barium nitride hydride (No. 164) / r2SCAN / cell volume per atom 23.0 A^3/atom [lab value: Ba2NH (R-3m): volume 23.97 Å³/atom (293 K, diffraction)]
ScIn$_2$AlN$_4$ (No. 65), uniaxially strained by -2% along [001] / r2SCAN / energy difference ΔE with respect to the unstrained lattice 5.076 meV atom⁻¹ / σ$_{uniaxial}$ (tensile > 0) -7.087 GPa